DFT results

Formula, Space group, System, Method, Volume [Å³ per atom], measured
triclinic MoV4, P-1, -, hybrid DFT (HSE06), 13.5, -
NiAs-type scandium monotelluride, -, under uniaxial strain of +1% in the [1-100] direction, hybrid DFT (HSE06), 25.5, -
orthorhombic Hf2MoN, Immm, -, N12, 15.6, -
hexagonal TiCoSi, P-62m, under uniaxial strain of +1.2% in the [11-20] direction, DFT-PBEsol, 12.6, -
tetragonal Hf2GaSb3, P-4m2, pressurized to 4.5 GPa, TPSS, 21.1, -
orthorhombic lanthanum scandate, -, (001) plane strained biaxially by -0.8%, SCAN+rVV10, 13.1, unstrained LaScO3 (Pnma): volume 13.31 Å³/atom (diffraction)
trigonal Sc2AlGaW2O12, P-3, -, DFT (r2SCAN), 10.6, -
Ga3AlAs2P2, Pmm2, -, DFT (r2SCAN), 21.5, -
rhombohedral CaTaN2, R-3m, -, hybrid DFT (HSE06), 11.9, -
cubic InN (indium(III) nitride), F-43m, pressurized to 7.5 GPa, DFT (LDA), 14.6, InN (P63mc) at ambient pressure: volume 15.39 Å³/atom (diffraction)
monoclinic Ra3Sr3SO5, Cm, -, DFT-PBEsol, 21.8, -
tetragonal TaNi2Si2, I4/mmm, pressurized to 10 GPa, WC, 12.2, -
monoclinic Mg2Bi3As, C2, -, rVV10, 31.8, -
CsCl-type CoGa, -, under uniaxial strain of -1% in the [001] direction, LAK, 12.0, unstrained CoGa (Pm-3m): volume 11.98 Å³/atom (diffraction)
RhO2F6, P-1, at 8 GPa, rVV10, 10.8, RhO2F6 (P-1) at ambient pressure: volume 12.90 Å³/atom (diffraction)
hexagonal NaMgP, P-6m2, -, PET-OMAD-S (machine-learned potential), 23.8, -
orthorhombic WRu2Ag, Cmcm, -, DFT (r2SCAN), 14.8, -
monoclinic Ca2In2I3Cl3, Cm, -, DFT-PBEsol, 32.6, -
trigonal Se, P3121, at 6 GPa, PET-MAD-S 1.6+D3(BJ) (machine-learned potential), 22.1, Se (P3121) at ambient pressure: volume 27.26 Å³/atom (diffraction)
W2Ru3Al3, P-6m2, -, SOGGA, 14.2, -
tetragonal La2O2ClI, P4mm, -, WC, 22.1, -
hexagonal YSc3, P63/mmc, -, PET-OMat-S (machine-learned potential), 26.6, -
trigonal Mg2Ti4CN, P-3m1, -, rev-vdW-DF2, 15.1, -
ZrSnO4, Cmmm, at 2 GPa, PET-OMAD-S (machine-learned potential), 12.4, -